First-principles data

| Formula | Space group | System | Method | Remark | Result | expt. |
|---|---|---|---|---|---|---|
| Ga4AlP5 | I-4 | - | PBEsol | - | hole mass (harmonic mean over directions) 0.236 m_e | - |
| GeSi7 | Pm | +1.2% uniaxial strain along [001] | rSCAN | - | calculated band gap 0.38 eV | - |
| manganese diselenide | Pa-3 | biaxial ε∥ = +3%, (001) plane | PBEsol | not the ground state; doubtful | energy relative to the unstrained cell 26.92 meV/atom | - |
| molybdenum diphosphide | C2/m | +1% [010] uniaxial strain | MACE-MPA-0 (machine-learned potential) | - | energy relative to the unstrained cell 1.019 meV/atom; uniaxial stress, positive in tension 2.217 GPa | - |
| cobalt chloride | - | ultrathin sheet, biaxially strained in plane by +1.2% | r2SCAN | - | electron affinity 5.38 eV | - |
| Zn6SSe3Te2 | P3m1 | - | LDA | - | volume 23.1 Å³ per atom | - |
| LaCeO3 | P3m1 | biaxial ε∥ = +1.6%, (0001) plane | PBEsol+D3(BJ) | - | magnetic moment 0.20 μB per atom | - |
| lead zirconate | Amm2 | uniaxial ε_[010] = +1.5%, ε⊥ = 0 | PET-OMat-S (machine-learned potential) | - | lowest optical phonon at the zone centre (negative if imaginary) -69.48 cm⁻¹ | - |
| HfZr2TiO8 | C2/m | - | PBEsol | - | hole mass (harmonic mean over directions) 2.125 m_e | - |
| GaAl2PAs2 | P3m1 | biaxial ε∥ = +2.25%, (0001) plane | PBE | - | lattice constant a 4.093 Å; lattice constant c 9.703 Å; density 3.593 g/cm³; mean distance to the nearest neighbour 2.449 Å; shortest distance from As to its first shell of neighbours 2.483 Å; longest distance from As to its first shell of neighbours 2.498 Å | - |
| GeSi3C4 | R3m | at 20 GPa | GFN1-xTB (tight binding) | - | density of states within about 0.2 eV of the Fermi level 0.099 states/eV per atom | - |
| NbW3S2Se6 | Cm | - | PBE+D3(BJ) | - | lattice constant a 25.68 Å; lattice constant b 3.284 Å; lattice constant c 5.685 Å; density 8.391 g/cm³; mean distance to the nearest neighbour 2.480 Å; β of the conventional cell 102.6 ° | - |
| WMoS2Se2 | P-6m2 | +2.4% biaxial strain in the (0001) plane | GFN1-xTB (tight binding) | doubtful: it relaxed to a cell whose proportions differ from the given one's by over 8% | calculated band gap 0.20 eV | WMoS2Se2 (alloy, P63/mmc): optical gap = 1.74 eV (nanostructure, UV-Vis absorbance) |
| berlinite (AlPO4) | P3121 | -0.8% biaxial strain in the (0001) plane | PBE | - | calculated smallest direct gap 5.820 eV | - |
| Al4Se3S | P3m1 | - | PBE+D3 | - | electron effective mass 0.76 electron masses | - |
| Ti2Si3C5 | P3m1 | +1.6% uniaxial strain along [1-100] | PBEsol | - | electron effective mass 0.81 electron masses | - |
| TiSiC2 | P63mc | - | PBEsol | doubtful | hole mass (harmonic mean over directions) 1.565 m_e | - |
| CdBe3SeTe3 | Pmm2 | - | HSE06 | - | calculated smallest direct gap 2.896 eV | - |
| VW2NbS8 | P3m1 | - | vdW-DF2 | - | magnetic moment 0.07 μB per atom | - |
| CuO | Fm-3m | at 12 GPa | PBEsol | - | volume 8.6 Å³ per atom | CuO (C2/c) at ambient pressure: volume = 10.13 Å³/atom (diffraction) |
| PZT 50/50 | P4mm | - | PBEsol | - | volume 13.5 Å³ per atom | - |
| Pt2Si3 | P63/mmc | - | revPBE | - | density of states within about 0.2 eV of the Fermi level 0.309 states/eV per atom | - |
| AlBN2 | P3m1 | biaxial ε∥ = -2.4%, (0001) plane | PBEsol | - | lattice constant a 2.783 Å; lattice constant c 4.705 Å; density 3.463 g/cm³; mean distance to the nearest neighbour 1.627 Å; shortest distance from Al to its first shell of neighbours 1.781 Å; longest distance from Al to its first shell of neighbours 1.889 Å | - |
| tetradymite-type Sb2SeTe2 | - | +0.75% [11-20] uniaxial strain | PBE+D3(BJ) | - | volume 29.8 Å³ per atom | unstrained Sb2SeTe2 (R-3m): volume = 30.32 Å³/atom (302 K, diffraction) |